Calculated properties

cubic NaPd7O12 (Im-3); r2SCAN meta-GGA; crystal density 7.39 g cm⁻³; formation energy ΔEcp relative to the most competing phases 61 meV/atom; cohesive energy 3.76 eV/atom; density of states at the Fermi energy 0.26 per eV per atom
hexagonal LaNi2Ir3(0001) surface (P6/mmm), NM calculation; DFT (PBEsol); γ_surf 2.5 J m-2
SrSi2-type barium silicide; r2SCAN meta-GGA; volume per atom 25 Å3/atom [measured: BaSi2 (P-3m1): volume 25.20 Å³/atom (diffraction)]
tetragonal Pt3Al(101) surface (P4/mbm); r2SCAN meta-GGA (remark: on (101), O next to Al, H to Pt); Ea(H2O* dissociation, r2SCAN) 0.48 eV; ETS for H2O dissociation in r2SCAN -0.26 eV; energy of dissociatively adsorbed H2O with adjacent fragments, using the r²SCAN functional -0.94 eV
monoclinic HfTiO4 (hafnium titanate) (P2/c); r2SCAN+U; volume per atom 11 Å3/atom
tetragonal BaAgCuSiSe4 (I-4); r2SCAN meta-GGA; volume per atom 25 Å3/atom
hexagonal digallium trisulfide(10-10) surface, differently terminated; r2SCAN meta-GGA; γ_surf 0.5 J m-2
LuScTi4Ni8Pd10 (P4mm), (101) surface, no spin; r2SCAN meta-GGA; γ_surf 2.1 J m-2
tetragonal CaPbS2 (I41/amd); r2SCAN+rVV10; K0 62 GPa
orthorhombic CoRhGe2 (Pmc21); r2SCAN meta-GGA; total magnetic moment per atom 0.0 μB/atom
monoclinic LiAgSiS3 (P21/c), P_{S}; the study of a defect (r2SCAN+rVV10, against HSE06's band edges, with one trapped carrier's self-interaction removed); acceptor-related photoluminescence band maximum ħω_max 2.10 eV; E_form (mid-gap Fermi level, growth conditions favoring the defect) 1.03 eV
monoclinic GeSiO4 (C2); r2SCAN meta-GGA; ΔHf -2.4 eV/atom
hexagonal WRh3 (P63/mmc); r2SCAN meta-GGA; volume per atom 14 Å3/atom [measured: volume 14.00 Å³/atom (diffraction)]
triclinic Zr4Ta9C11 (P1); r2SCAN meta-GGA; crystal density 11.70 g cm⁻³; formation energy ΔEcp relative to the most competing phases 0 meV/atom; cohesive energy 8.25 eV/atom; density of states at the Fermi energy 0.25 per eV per atom
triclinic Cu3GaAl10O18 (P1); r2SCAN meta-GGA (remark: or more); effective hole mass mh* along the direction of largest mass 50 mₑ
orthorhombic MgZn3As3 (Imm2); r2SCAN meta-GGA; ΔHf -0.3 eV/atom
hexagonal Hf2GeSb (P63/mmc); r2SCAN meta-GGA; total magnetic moment per atom 0.0 μB/atom
Ag3Al5S9 (P1); r2SCAN+rVV10; volume per atom 21 Å3/atom
orthorhombic Li3TaO4 (trilithium tantalate) (Pmn21); r2SCAN meta-GGA; total magnetic moment per atom 0.0 μB/atom
rhombohedral Bi2In7Se12 (R-3m); r2SCAN+rVV10; weighted surface energy of the Wulff shape 0.24 J m-2; percentage area of the main crystallographic form in the equilibrium habit 57 %; equilibrium morphology flatness 3.24; elongation of the Wulff polyhedron 1; sphericity (Wulff construction) 0.72; formation energy E_f of 5 nm NPs -0.483 eV/atom
trigonal Ti2Os3As (P-3m1); r2SCAN meta-GGA; crystal density 14.22 g cm⁻³; formation energy ΔEcp relative to the most competing phases 247 meV/atom; cohesive energy 6.47 eV/atom; density of states at the Fermi energy 0.41 per eV per atom
tetragonal SrLaAlTiO6 (P4mm); r2SCAN meta-GGA; modulus of rigidity (G) 125 GPa; Young's modulus 309 GPa
monoclinic Y3PdSn3 (C2/m); r2SCAN meta-GGA; total magnetic moment per atom 0.0 μB/atom
rhombohedral AgAuAl2O4 (R-3m); r2SCAN meta-GGA; modulus of rigidity (G) 68 GPa; Young's modulus 182 GPa
K8Ba8Nb7ReS32 (Pm), no spin; HSEsol; crystal density 3.47 g cm⁻³
triclinic Ba10LaMoSn4P12 (P1); r2SCAN+rVV10; volume per atom 31 Å3/atom
monoclinic NaOsO3(100) surface (P21/m); PET-MAD, on structures that it relaxed and DFT didn't (remark: on (100), next to Na and O); energy barrier for dissociating gaseous H2 on the surface from a machine learning force field (MLFF), with structures optimised by the same model 1.92 eV; ΔE‡(H2* dissociation, MLIP//MLIP) 2.02 eV; ETS for H2 dissociation (relaxed and evaluated with an ML potential) 1.92 eV
triclinic BiIn16V15O64 (P1); r2SCAN meta-GGA; ΔHf -2.2 eV/atom
triclinic Mg7PtV16O48 (P-1); HSE06 hybrid DFT; calculated band gap 2.2 eV
CsLaTe2 (R-3m); r2SCAN meta-GGA; crystal density 4.98 g cm⁻³; cohesive energy 4.06 eV/atom
tetragonal La2Al2B9 (I4/mmm), isolated Ag impurity; r2SCAN meta-GGA; enthalpy of solution of Ag substituting for Al -0.61 eV; solution energy of Ag on the Al site at saturation -0.12 eV; volume change per Ag atom substituting for Al 0.3 Å3
Th3Au4Sn4 (I-42m), (001) surface; r2SCAN meta-GGA (remark: may be polar); γ_surf 0.9 J m-2